Simulation summary

Ac2YTl3Te6 [C2/m], +2% biaxial strain in the (010) plane
functional: HSE
theoretical smallest direct gap: 2.196 eV
energy relative to the unstrained cell: 5.078 meV/atom
mean in-plane stress, positive in tension: 1.017 GPa

SrAl4O7 [C2/c], +1% biaxial strain in the (001) plane
functional: SCAN+rVV10
theoretical smallest direct gap: 4.261 eV
observed: SrAl4O7 (C2/c): optical gap = 5.11 eV (powder, doped with 15% Dy3+, combustion synthesis, UV absorption)

NaIn₂GaI₄ [P2/m], +1.5% uniaxial strain parallel to [001]
functional: GGA-PBEsol
theoretical smallest direct gap: 1.042 eV

Mg₂ZnN₂ [C2/m]
functional: DD-r²SCANH
theoretical smallest direct gap: 2.219 eV

HZnOF [Pnma]
functional: DFT-LDA
theoretical smallest direct gap: 2.501 eV

Cd2SiTe4 [I-42m], on the lattice of Mg2SiTe4
functional: revM11
theoretical smallest direct gap: 6.355 eV

Sr₂PtSe [R-3m]
functional: HSE
theoretical smallest direct gap: 1.891 eV

BaHOBr [P6₃mc], at the lattice parameters of SrHOBr
functional: HSE
theoretical smallest direct gap: 6.311 eV

RbBrF [I4/mmm]
functional: LAK
theoretical smallest direct gap: 3.032 eV

YTi₂TaO₈ [I-4m2]
functional: GAM
theoretical smallest direct gap: 2.708 eV

CsYCdCl6 [P312]
functional: PBE0-1/3
theoretical smallest direct gap: 7.081 eV
shear modulus (Hill average): 5.48 GPa
Young's modulus (Hill average): 14.53 GPa
elastic constant C11: 28.50 GPa
elastic constant C12: 14.64 GPa
elastic constant C13: 9.26 GPa

chalcopyrite NaPN₂
functional: HSE06@PBE
theoretical smallest direct gap: 6.317 eV

ordered SnS₀.₃₇₅Se₀.₅Te₀.₁₂₅ [R3m]
functional: HSE
theoretical smallest direct gap: 0.364 eV

InGa2B2P5 [R3m], at 1.5 GPa
functional: HSE
theoretical smallest direct gap: 1.086 eV

Ga₂AlN₃ [P3m1]
functional: HSE
theoretical smallest direct gap: 3.636 eV
observed: Ga2AlN3 (alloy, P63mc): band gap = 4.09 eV (film, photoluminescence peak)

rutile (TiO₂)
functional: LDA+U
theoretical smallest direct gap: 2.256 eV
observed: smallest direct gap = 3.2 eV (rutile)